First-principles data

We ran r2SCAN meta-GGA on theta-TaN [#187] and found that its density of electronic states g(E) within roughly 0.4 eV on either side of the Fermi level is 0.040 states/eV per atom.

We ran DFT-LDA on HGaO2 [#58] (using the HAlO2 cell parameters) and found that its calculated E_gap is 4.99 eV. In experiments on HGaO2 (α, Pnma), the optical gap is 5.27 eV (direct allowed transition, sol-gel dip-coated film on quartz, UV-VIS absorption).

When smithsonite (ZnCO3) [R-3c] is calculated with r2SCAN meta-GGA, the electron effective mass m* is 0.69 m0.

We ran DFT (PBEsol) on ordered Si0.5Ge0.5 [#187] (under biaxial strain of -2.4% in the (10-10) plane) and found that its polycrystalline transverse sound velocity is 3.590 km s⁻¹ and its Debye characteristic temperature from elastic data is 434.5 K.

We ran r2SCAN meta-GGA on calcite CaCO3 ([0001] axis strained uniaxially by +1.5%) (remark: doubtful) and found that its electron effective mass m* is 1.86 m0.

We ran r²SCAN0 on PbTiO3 [#99] ((001)-plane biaxial strain: +3%, cell clamped out of plane) and found that its calculated E_gap is 4.05 eV.

We ran LAK on CuAu-ordered Ga0.5Al0.5N and found that its calculated direct gap Eg,dir is 3.637 eV.

We ran DFT (PBEsol) on TaCo2Al [#123] and found that its intrinsic resistivity at 300 K is 16.9 μΩ cm.

When Ti2NbCN2 [#139] is calculated with vdW-DF-C09, the calculated E_gap is 0.00 eV.

We ran HSE06 hybrid DFT on cubic CdF2 (under biaxial strain of +0.75% in the (001) plane) and found that its calculated direct gap Eg,dir is 5.746 eV. Measurements on unstrained CdF2 (Fm-3m) find a smallest direct gap of 8.7 eV.

When HfNiGe [#216] (using the HfNiSn cell parameters) is calculated with DFT (PBEsol), the calculated direct gap Eg,dir is 1.218 eV.

When rock-salt LaSe [Fm-3m] is calculated with DFT (PBEsol) (remark: doubtful), the intrinsic resistivity at 300 K is 18.3 μΩ cm. In experiments on it, the resistivity is 50 μΩ cm (NaCl type).

We ran DFT (PBEsol) on ThCr2Si2-type BaPd2As2 [I4/mmm] and found that its density of electronic states g(E) within roughly 0.2 eV on either side of the Fermi level is 0.438 states/eV per atom.

When TaNbB2 [P-6m2] is calculated with DFT (PBEsol), the ΔEf is -0.07 eV atom⁻¹.

We ran DFT (PBEsol) on NiB [#62] and found that its Debye characteristic temperature from elastic data is 681.2 K.

When VTaCP [P-6m2] is calculated with DFT (PBEsol) (remark: doubtful: the cell is unstable against strain in DFT), the elastic tensor component C11 is 188.5 GPa, the elastic tensor component C12 is 238.2 GPa, the elastic tensor component C13 is 50.74 GPa, the elastic tensor component C33 is 563.9 GPa and the elastic tensor component C44 is 56.30 GPa.